HSE06 fit to orders, Monte Carlo run on Mn2SiS4 olivine, transition: Néel finished: Néel temperature by the fit to orders in HSE06 = 92 K
r2SCAN+DMFT at 600 K with a fixed double counting, paramagnetic run on D022 Al3Ti finished: paramagnet's gap by DMFT = 0.0 eV, mass enhancement by DMFT = 1.14, largest instantaneous local moment along one axis by DMFT = 1.65 μB, paramagnet's largest lasting local moment along one axis by DMFT = 0.14 μB [experiment: Al3Ti (phase not stated): band gap 0 eV (metallic, no gap)]
r2SCAN run on Mo2S3 in P21/m, #11 finished: energy of formation = -0.82 eV per atom [experiment: formation enthalpy -387 kJ/mol (298 K)]
PBEsol+DMFT at 600 K run on Ta3HfN6 in P21/m, #11, double counting: following, bands: pbesol, kelvin: 600 finished: magnetic ions' share of the states at the poorer edge of the gap by DMFT, taken as 0 if there is no gap or a wide band sets it = 0.00 %
r2SCAN run on Zr3ScN4 in C2/m, #12 finished: energy of formation = -2.02 eV per atom
r2SCAN run on Ta3HfSi2 in Fmm2, #42, (131) surface plane finished: surface energy = 2.56 J/m²
HSE06 run on GeO in P212121, #19 finished: calculated band gap = 1.64 eV
r2SCAN run on Co2Sr3O6 in R-3c, #167, (01-12) surface plane (remark: may be polar) finished: surface energy = 0.96 J/m²
r2SCAN run on TaUC2 in R-3m, #166 finished: energy of formation = -0.60 eV per atom
r2SCAN+rVV10 run on C4H12NBr in P4/nmm, #129 finished: volume = 8.5 Å³ per atom [experiment: volume 8.89 Å³/atom (150 K, diffraction)]
r2SCAN run on Cu15Y4GdBa10O35 in Pmmm, #47 finished: bulk modulus = 127 GPa
r2SCAN run on Cu4RbS3 in P4/mmm, #123 finished: bulk modulus = 51 GPa
r2SCAN run on TmPt2B in P6222 (remark: 4f moments left out) finished: net moment = 0.00 μB per atom
r2SCAN run on Lu5Si3 in P63/mcm finished: energy of formation = -0.76 eV per atom
AFQMC on the volume (with the RPA's size correction) run on AlZnPS in R3m, #160 finished: bulk modulus by AFQMC = 83.3 GPa, volume by AFQMC = 20.08 Å³ per atom, correction by AFQMC to the volume = 0.1 %
r2SCAN run on CoFe3Nb2 in P63/mmc, #194 finished: shear modulus = 81 GPa, Young's modulus = 207 GPa
r2SCAN+DMFT at 600 K with a fixed double counting, paramagnetic run on Ta3ZrC4 in I4/mmm, #139 finished: paramagnet's gap by DMFT = 0.0 eV, mass enhancement by DMFT = 1.03, electronic heat capacity coefficient γ by DMFT, per formula unit = 5.6 mJ/(mol K²), largest instantaneous local moment along one axis by DMFT = 1.60 μB, paramagnet's largest lasting local moment along one axis by DMFT = 0.04 μB
r2SCAN run on MoNb2Hf in F-43m, #216, (110) surface plane finished: work function = 4.39 eV
r2SCAN run on Ca8As5Br in I-4, #82, (110) surface plane finished: surface energy = 0.71 J/m²
HSE06 run on AlMgON in Pca21, #29 finished: calculated band gap = 4.33 eV
r2SCAN run on MgCu4Sn in F-43m finished: density = 7.73 g/cm³, energy above competing phases = -23 meV/atom, cohesive energy = 3.54 eV/atom, states at Fermi level = 0.14 per eV per atom
r2SCAN run on D022 Ni3Ta, (110) surface plane, non-spin-polarized finished: surface energy = 2.95 J/m²
r2SCAN run on Hf3Nb2Ga3 in P63/mcm, (10-11) surface finished: surface energy = 2.33 J/m²
an independent-particle absorption spectrum (r2SCAN, shifted to G0W0's gap) run on AlInO3 in P63/mmc, #194, gap: G0W0, wavelength: 589, thickness: 500 finished: calculated height of the onset of absorption above the band gap = 0.44 eV, refractive index at 589 nm = 1.82, birefringence at 589 nm = 0.043
PBEsol run on Lu2BaTe4 in Pnma, #62 finished: bulk modulus = 45 GPa
r2SCAN+rVV10 run on SnGeTe2 in R-3m, #166 finished: net moment = 0.00 μB per atom
PBEsol+DMFT at 600 K with a fixed double counting run on FeBeB in Cmcm finished: magnetic ions' share of the states at the poorer edge of the gap by DMFT, taken as 0 if there is no gap or a wide band sets it = 0.00 %
PBEsol+DMFT at 600 K with a fixed double counting run on Co4Fe3Ge in P4/mmm, #123 finished: magnetic ions' share of the states at the poorer edge of the gap by DMFT, taken as 0 if there is no gap or a wide band sets it = 0.00 %, mean lasting moment of the Fe atoms by DMFT = 2.51 μB
AFQMC on cohesion (with the RPA's size correction) run on AuAg3S2 in R-3m, #166 finished: cohesive energy by AFQMC = 3.07 eV per atom, share of the cohesive energy that comes from correlation = 52 %
r2SCAN+U run on VCu2O5 in Pnnm, #58 finished: volume = 13.1 Å³ per atom
r2SCAN run on CrIn3O6 in R-3, #148, (21-34) surface plane finished: surface energy = 1.38 J/m²
r2SCAN run on Fe2W Laves phase, (10-11) surface plane finished: work function = 4.33 eV